First-principles data

At the r2SCAN level, HfMn2Ti3 (P4/mmm, tetragonal) shows a volume of 15.3 Å³ per atom. According to r2SCAN+D3(BJ)-ATM, CaIr2O6 (P-31m, trigonal) has a volume of 12.8 Å³ per atom. According to HSE06, BaBr2H4O2 (C2/c, monoclinic) has a volume of 16.3 Å³ per atom. According to HSE06, Ba8Br8GeSi (P-1, triclinic) has a volume of 44.3 Å³ per atom. According to vdW-DF3-opt1, AgAuLiO4P (I-4, tetragonal) has a volume of 12.2 Å³ per atom. According to AM05, Ba4SO3 (P-43m) has a volume of 29.1 Å³ per atom. According to r2SCAN, HfSiTi (P4/nmm, tetragonal) has a volume of 17.1 Å³ per atom. According to r2SCAN, La7O12Y (Pm, monoclinic) has a volume of 15.5 Å³ per atom. At the HSE06 level, chalcopyrite GeSb2Zn shows a volume of 28.5 Å³ per atom. At the r2SCAN level, Ag2BeSe3SiTe (P1, triclinic) shows a volume of 23.7 Å³ per atom. According to r2SCAN, GaTaO4 (I41md) has a volume of 10.8 Å³ per atom. According to PBEsol, Al6CuFe6Mn3 (C2, monoclinic) (remark: doubtful) has a volume of 11.3 Å³ per atom. According to SevenNet-l3i5 (machine-learned potential), Rb2TcCl2Br4 (I4/mmm) has a volume of 34.1 Å³ per atom. According to rev-vdW-DF2, SnZnTe2 (Pmmn) has a volume of 31.4 Å³ per atom. At the r2SCAN level, Y2Cr3FeCo2C2 (Fmmm) (remark: not the ground state; doubtful) shows a volume of 13.2 Å³ per atom. According to HSE06, CaSrCd2 (R3m) has a volume of 36.6 Å³ per atom. According to MEAM (force field), Pd5Ni (R32) has a volume of 14.3 Å³ per atom. According to HISS, CsRbGd2Se4 (P2/m) has a volume of 32.3 Å³ per atom. At the r2SCAN+rVV10 level, CoPd2PtSe6 (R-3, rhombohedral) shows a volume of 19.1 Å³ per atom. According to LDA, Ni6In2Sn3Sb (Pmm2) has a volume of 16.3 Å³ per atom. At the r2SCAN level, B2 CdLu shows a volume of 24.2 Å³ per atom. At the rVV10 level, AsBi3Cl4Te4 (Cm, monoclinic) shows a volume of 32.2 Å³ per atom. According to PBEsol, Al5AsInSb5 (Pm, monoclinic) has a volume of 29.1 Å³ per atom. According to MEAM (force field), CoMn3 (Fm-3m, cubic) has a volume of 11.8 Å³ per atom. At the EAM (force field) level, Mo3TaTi (Fmm2, orthorhombic) shows a volume of 16.4 Å³ per atom. At the HSE06 level, Al2O3 (C2/c) shows a volume of 11.6 Å³ per atom. Experiment gives Al2O3 (R-3c) a volume of 8.50 Å³/atom (diffraction). According to r2SCAN, Cd2Hg4Mg2SeTe7 (I4mm, tetragonal) has a volume of 27.6 Å³ per atom. At the MEAM (force field) level, MnFe3 (P63/mmc) shows a volume of 11.9 Å³ per atom. According to optB88-vdW, Li8O3S (Pm-3m, cubic) has a volume of 10.3 Å³ per atom. At the r2SCAN+D3(BJ)-ATM level, O2Zr (C2/m, monoclinic) shows a volume of 14.8 Å³ per atom. Measurements on O2Zr (P21/c) find a volume of 11.88 Å³/atom (diffraction). At the r2SCAN level, As2Ba3Sb (P-62m, hexagonal) shows a volume of 38.9 Å³ per atom. At the SG4 level, CaLi2S6Y3 (C2/m, monoclinic) shows a volume of 20.2 Å³ per atom.